MoS2 [P63mc] | rVV10 (remark: without LO-TO splitting) | highest zone-center phonon frequency 383 cm-1; vs lab value: MoS2 (P63/mmc): highest zone-centre phonon = 470 cm⁻¹ (300 K, infrared reflectivity)
Ti2Au [I4/mmm] | PET-OMat-S (machine-learned potential) (remark: without LO-TO splitting) | highest zone-center phonon frequency 294 cm-1
Ba2RuInO6 [Fm-3m], +1.5% biaxial strain in the (111) plane | GGA-PBEsol (remark: not the ground state; without LO-TO splitting) | highest zone-center phonon frequency 738 cm-1
Pb2HfSnO6 [R3] | r²SCAN (remark: without LO-TO splitting) | highest zone-center phonon frequency 656 cm-1
powellite (calcium molybdate) | PET-OMAD-S (machine-learned potential) (remark: without LO-TO splitting) | highest zone-center phonon frequency 862 cm-1; vs lab value: highest zone-centre phonon = 877 cm⁻¹ (Raman spectroscopy)
silver aluminum oxide [P6_3/mmc], under uniaxial strain of +3% in the [0001] direction, other dimensions fixed | PBEsol+D3(BJ) (remark: without LO-TO splitting) | highest zone-center phonon frequency 769 cm-1; vs lab value: unstrained AgAlO2 (3-layer polytype, R-3m): highest zone-centre phonon = 711 cm⁻¹ (powder, Raman)
TaWSiC3 [P3m1] | r²SCAN (remark: without LO-TO splitting) | highest zone-center phonon frequency 758 cm-1
B3As2Sb [P3m1], (10-10) in-plane biaxial strain of -0.75% | GGA-PBEsol (remark: without LO-TO splitting) | highest zone-center phonon frequency 705 cm-1
Fe6PbSi [P4/mmm] | PET-OMat-S (machine-learned potential) (remark: without LO-TO splitting) | highest zone-center phonon frequency 317 cm-1
HfPt3S8 [P-3m1], on the lattice of TiPt3S8 | r2SCAN+D3(BJ) (remark: without LO-TO splitting) | highest zone-center phonon frequency 353 cm-1
Cd2Hg2ZnS5 [I-4m2], -0.5% biaxial strain in the (001) plane | GGA-PBEsol (remark: without LO-TO splitting) | highest zone-center phonon frequency 294 cm-1
NbCo4Al [F-43m] | HSE (remark: without LO-TO splitting) | highest zone-center phonon frequency 398 cm-1
Ag2HgGeS2Te2 [C2], -4.5% uniaxial strain along [010], other dimensions held | r²SCAN (remark: without LO-TO splitting) | highest zone-center phonon frequency 375 cm-1
BeZn4SSe4 [R3m] | r²SCAN (remark: without LO-TO splitting) | highest zone-center phonon frequency 527 cm-1
La2Ni3Ge [P-6m2] | GGA-PBEsol (remark: without LO-TO splitting) | highest zone-center phonon frequency 250 cm-1
LiLuNiSn [F-43m], +2% (001) biaxial strain, out-of-plane dimension fixed | GGA-PBEsol (remark: without LO-TO splitting) | highest zone-center phonon frequency 370 cm-1
vacancy-ordered double perovskite rubidium hexachlorostannate [Fm-3m], under uniaxial strain of +2% in the [001] direction, other dimensions fixed | r²SCAN (remark: without LO-TO splitting) | highest zone-center phonon frequency 306 cm-1; vs lab value: unstrained Rb2SnCl6 (Fm-3m): highest zone-centre phonon = 318.2 cm⁻¹ (single crystal, 295 K, Raman)
In4Al2PSb5 [P3m1], -3% biaxial strain in the (0001) plane | GGA-PBEsol (remark: without LO-TO splitting) | highest zone-center phonon frequency 327 cm-1
K3ClBr2 [P-3m1], pressure: 0.5 GPa | GGA-PBEsol (remark: without LO-TO splitting) | highest zone-center phonon frequency 171 cm-1
CdAlPSe [R3m] | GGA-PBEsol (remark: without LO-TO splitting) | highest zone-center phonon frequency 403 cm-1
B1 lead(II) selenide, under uniaxial strain of -3.6% in the [111] direction, other dimensions fixed | N12 (remark: without LO-TO splitting) | highest zone-center phonon frequency 52 cm-1; vs lab value: unstrained PbSe (rock-salt, Fm-3m): zone-centre TO phonon = 5.5 meV
ordered Mg0.25Hg0.75S0.75Te0.25 [Pmn2_1] | HSE (remark: without LO-TO splitting) | highest zone-center phonon frequency 334 cm-1
TaPd2 [Immm], -1.5% uniaxial strain along [001] | r²SCAN (remark: without LO-TO splitting) | highest zone-center phonon frequency 212 cm-1
CaSF [C2/m] | HSEsol+SOC (remark: without LO-TO splitting) | highest zone-center phonon frequency 544 cm-1